{"formula": "UAl2C2", "sg": "P-3m1", "xc": "r²SCAN", "volume [Å³/atom]": 12.8}
{"formula": "Pd2PtCu", "sg": "Imma", "xc": "r²SCAN", "volume [Å³/atom]": 14.2}
{"formula": "lithium tetrafluoroborate", "sg": "I41/amd", "lab value": "LiBF4 (P3121): volume = 12.67 Å³/atom (200 K, diffraction)", "xc": "r²SCAN", "volume [Å³/atom]": 9.5}
{"formula": "K2Zn2W3O12", "sg": "P1", "xc": "r²SCAN", "volume [Å³/atom]": 16.0}
{"formula": "Bi2BrCl5", "sg": "P21/m", "xc": "PBE", "volume [Å³/atom]": 42.0}
{"formula": "Li2CO3", "sg": "Cm", "lab value": "Li2CO3 (C2/c): volume = 9.74 Å³/atom (diffraction)", "xc": "r2SCAN+rVV10", "volume [Å³/atom]": 9.2}
{"formula": "manganese sesquioxide", "sg": "Cc", "lab value": "Mn2O3 (Ia-3): volume = 10.43 Å³/atom (diffraction)", "xc": "r2SCAN+U+rVV10", "volume [Å³/atom]": 10.3}
{"formula": "KCu2MnO6", "sg": "Cmcm", "xc": "r2SCAN+U", "volume [Å³/atom]": 13.8}
{"formula": "Na2MgC4", "sg": "I-42d", "xc": "r²SCAN", "volume [Å³/atom]": 20.6}
{"formula": "tantalum oxynitride", "sg": "R-3m", "lab value": "TaON (P21/c): volume = 10.76 Å³/atom (diffraction)", "xc": "r²SCAN", "volume [Å³/atom]": 10.2}
{"formula": "K2TcOF4", "sg": "P4/mmm", "xc": "r²SCAN", "volume [Å³/atom]": 17.1}
{"formula": "sodium hydrogen sulfide", "sg": "P213", "xc": "r²SCAN", "volume [Å³/atom]": 17.2}
{"formula": "LiEuAs", "sg": "P-6m2", "xc": "r2SCAN+rVV10", "volume [Å³/atom]": 21.9}
{"formula": "NbSe2Br2", "sg": "C2/m", "lab value": "volume = 25.58 Å³/atom (293 K, diffraction)", "xc": "r2SCAN+D4", "volume [Å³/atom]": 26.2}
{"formula": "KAuF4", "sg": "I4/mcm", "lab value": "volume = 17.01 Å³/atom (diffraction)", "xc": "r²SCAN", "volume [Å³/atom]": 17.0}
{"formula": "KSn2Cl5", "sg": "I4/mcm", "xc": "HSE06+D3", "volume [Å³/atom]": 26.4}
{"formula": "MgAl2S4", "sg": "I-4", "lab value": "MgAl2S4 (Pnma): volume = 19.10 Å³/atom (diffraction)", "xc": "HSE06", "volume [Å³/atom]": 22.4}
{"formula": "potassium manganate", "sg": "Pnma", "lab value": "volume = 16.65 Å³/atom (diffraction)", "xc": "r2SCAN+U", "volume [Å³/atom]": 16.3}
{"formula": "V3Re3Os2B4", "sg": "P1", "case": "spin-paired calculation", "xc": "r²SCAN", "volume [Å³/atom]": 11.0}
{"formula": "tetragonal double perovskite strontium zinc tungstate", "lab value": "Sr2ZnWO6 (Fm-3m): volume = 12.59 Å³/atom (diffraction)", "xc": "r2SCANh", "volume [Å³/atom]": 12.4}
{"formula": "Gd2SbAs", "sg": "R-3m", "xc": "r2SCAN+rVV10", "volume [Å³/atom]": 27.6}
{"formula": "Cs3Sc2Br9", "sg": "P-3m1", "xc": "PBE", "volume [Å³/atom]": 36.9}
{"formula": "Mg2AsN3", "sg": "Cc", "xc": "r²SCAN", "volume [Å³/atom]": 11.9}
{"formula": "V5Ni4P4", "sg": "I4/m", "xc": "PBE", "volume [Å³/atom]": 11.9}
{"formula": "La3WN5", "sg": "Amm2", "xc": "r²SCAN", "volume [Å³/atom]": 15.7}
{"formula": "KCuThSe3", "sg": "Cmcm", "xc": "r2SCAN+rVV10", "volume [Å³/atom]": 27.1}
{"formula": "Na2ZnSiS4", "sg": "I-4", "xc": "r2SCAN+rVV10", "volume [Å³/atom]": 21.6}
{"formula": "AgFe3CrSe5", "sg": "Cm", "xc": "r²SCAN", "volume [Å³/atom]": 22.0}
{"formula": "BaCu2GeS4", "sg": "I222", "lab value": "BaCu2GeS4 (P31): volume = 21.65 Å³/atom (diffraction)", "xc": "r2SCAN+rVV10", "volume [Å³/atom]": 22.4}
{"formula": "PbSnBr4", "sg": "P21", "xc": "rev-vdW-DF2", "volume [Å³/atom]": 32.8}
{"formula": "Sr3BiO3Br3", "sg": "Cm", "xc": "HSEsol", "volume [Å³/atom]": 30.8}
{"formula": "HgCdBi2", "sg": "P212121", "xc": "r²SCAN", "volume [Å³/atom]": 32.5}